Within DFT (PBEsol), MgSnCdZnO$_{4}$ (space group Pmmm, #47) is found to have a mean atomic volume of 12.3 A^3/atom. Within MACE-MPA-0 (machine-learned potential), ordered HfTa$_{0.5}$Nb$_{0.5}$N$_{2}$ (space group Pmm2, #25) is found to have a mean atomic volume of 11.2 A^3/atom. orthorhombic AgF$_{2}$ was studied in PBE+D3(BJ), where its mean atomic volume equals 14.3 A^3/atom. Measurements on it find a volume of 13.80 Å³/atom (diffraction). Within DFT (PBE), MgAl7 (space group P-6m2) is found to have a mean atomic volume of 17.3 A^3/atom.